DFT (PBEsol) run on FeZrScGe₂ [C2/m, No. 12] finished: min. optical phonon freq. at Γ (imag. as negative) = 96.79 1/cm
HSE06+D3 run on C₂Cl₂FNS [P2₁2₁2₁, No. 19], +1.2% (001) biaxial strain finished: d_max from Cl to its first coordination shell = 1.750 Å, ε_zz (z normal to the (001) plane) = -0.895 %
HSE06+D3 run on ScBr₂I [C2/m, No. 12], -1.2% (001) biaxial strain finished: calculated electronic band gap = 3.62 eV
LAK run on Al₂YLaO₆ [Imm2, No. 44], P = 9 GPa (remark: doubtful) finished: hole effective mass (harmonic mean over directions) = 1.656 m₀
DFT (PBEsol) run on BiMg₂KRbSb [Aem2, No. 39] finished: volume per atom = 33.3 Å³ per atom
r2SCAN+D3(BJ) run on C7H6ClNO2 [P-1], at 1.5 GPa (remark: doubtful: the cell isn't fully relaxed) finished: hole effective mass (harmonic mean over directions) = 4.909 m₀
PET-MAD-S 1.6 (machine-learned potential) run on CdTa₂ [Fmmm, No. 69] finished: volume per atom = 18.5 Å³ per atom
DFT (r2SCAN) run on Au₃Sr₄Sb [I4/mmm, No. 139], -2% (001) biaxial strain finished: N(E) within ~0.2 eV of E_F = 0.541 states/eV per atom, strain energy E_s = 5.753 meV atom⁻¹, mean in-plane stress σ_∥ (positive = tensile) = -1.617 GPa
BLYP run on IrVGe [P-42m, No. 111] finished: N(E) within ~0.4 eV of E_F = 0.449 states/eV per atom
DFT (r2SCAN) run on Ni₃Pd₃Co₄ [P3m1, No. 156], +2% uniaxial deformation along [11-20] finished: N(E) within ~0.2 eV of E_F = 1.016 states/eV per atom, electron spin polarization in an energy window around E_F = -72.10 %, maximum local spin moment = 2.068 μ_B
hybrid DFT (HSE06) run on SnAuCu [I4/mmm, No. 139], +1.2% uniaxial deformation along [100] finished: N(E) within ~0.2 eV of E_F = 0.246 states/eV per atom, strain energy E_s = 0.784 meV atom⁻¹, σ_uniaxial (tensile > 0) = 1.188 GPa
BEEF-vdW run on Ir₃Nb [P6₃/mmc, No. 194] finished: volume per atom = 15.2 Å³ per atom; vs observed: Ir3Nb (Pm-3m): volume = 14.75 Å³/atom (diffraction)
LAK run on In₂RuNiLa [P4/nmm, No. 129] finished: N(E) within ~0.2 eV of E_F = 0.438 states/eV per atom
TPSS run on perovskite YGaO3 [Pnma] (remark: doubtful: it includes the strain energy of another functional's geometry) finished: E_form = -2.82 eV atom⁻¹
DFT (PBEsol) run on Cd2SnPbAs2Sb2 [P1] finished: E_form = 0.03 eV atom⁻¹
DFT (PBEsol) run on Al₂CoPd₂MnTi₂ [P-4m2, No. 115] finished: calculated electronic band gap = 0.00 eV
hybrid DFT (HSE06) run on silicon dioxide [P6₃22, No. 182], -3% uniaxial deformation along [1-100] finished: lattice parameter a = 4.967 Å, c lattice constant = 8.510 Å, ρ = 2.171 g/cm^3, avg. NN distance r_NN = 1.604 Å, shortest O nearest-neighbour distance = 1.601 Å, d_max from O to its first coordination shell = 1.610 Å; vs observed: unstrained SiO2 (hexagonal): density = 2650 kg/m³ (298 K); unstrained SiO2 (β-tridymite (intermediate), P6322): a = 5.01 Å
DFT (r2SCAN) run on PbInAlMgO₆ [R3, No. 146] finished: E_form = -2.17 eV atom⁻¹
DFT (r2SCAN) run on IrNbPb₂O₆ [Fm-3m, No. 225] finished: lattice parameter a = 8.031 Å, ρ = 10.20 g/cm^3, avg. NN distance r_NN = 2.158 Å
RPA@r2SCAN run on delta′-niobium mononitride, P = 1.5 GPa, initial structure type NiAs finished: enthalpy relative to the P63/mmc phase = -31.11 meV atom⁻¹
GW (G0W0 from r2SCAN) run on SnPbS₂ [Amm2, No. 38] finished: calculated electronic band gap = 0.84 eV; vs observed: SnPbS2 (Pnma): optical gap = 1.05 eV
DFT (r2SCAN) run on In₂Au₂Pd₃ [C2/m, No. 12] finished: E_form = -0.41 eV atom⁻¹
r2SCAN+D3(BJ) run on C₆H₈As₂ [P2₁/c, No. 14] finished: E_form = 0.05 eV atom⁻¹
DFT (r2SCAN) run on NiMnSc₂O₆ [P2₁/c, No. 14] finished: lattice parameter a = 4.996 Å, b-axis lattice constant = 5.357 Å, c lattice constant = 8.814 Å, ρ = 5.063 g/cm^3, avg. NN distance r_NN = 1.944 Å, conventional-cell β = 123.6 °; vs observed: a = 4.999 Å (295 K, synchrotron powder XRD, on the paper's own axes)
r2SCAN+rVV10 run on tin ditelluride [P6₃mc, No. 186], -1% (0001) biaxial strain finished: volume per atom = 31.8 Å³ per atom
DFT (r2SCAN) run on Sn₄HgPt₃Ba₂ [P-4m2, No. 115] finished: volume per atom = 25.2 Å³ per atom
DFT (r2SCAN) run on Fe3Co3Pt2 [Fmmm], -0.75% biaxial strain in the (010) plane (remark: doubtful: it relaxed to a cell whose proportions differ from the given one's by over 8%) finished: magnetic moment per atom = 1.96 μ_B/atom
DFT (r2SCAN) run on Co₄Pt [I4/m, No. 87] (remark: doubtful: it includes the strain energy of another functional's geometry) finished: E_form = -0.05 eV atom⁻¹
MACE-MPA-0 (machine-learned potential) run on UCu2Si2 [I4/mmm] finished: volume per atom = 15.8 Å³ per atom; vs observed: volume = 15.75 Å³/atom (diffraction)
DFT (PBEsol) run on ScYCs₂O₄ [P-3m1, No. 164] finished: E_form = -2.70 eV atom⁻¹
PET-OMAD-S (machine-learned potential) run on Mg4Au3Ga [R-3m] finished: elastic constant C44 = 21.16 GPa, Poisson's ratio (Hill) = 0.359, polycrystalline longitudinal sound velocity = 3.450 km/s, polycrystalline shear wave velocity = 1.619 km/s, θ_D^el = 209.2 K
DFT (r2SCAN) run on Bi₂AuPt [P-3m1, No. 164] finished: lattice parameter a = 4.497 Å, c lattice constant = 5.605 Å, ρ = 13.70 g/cm^3, avg. NN distance r_NN = 2.838 Å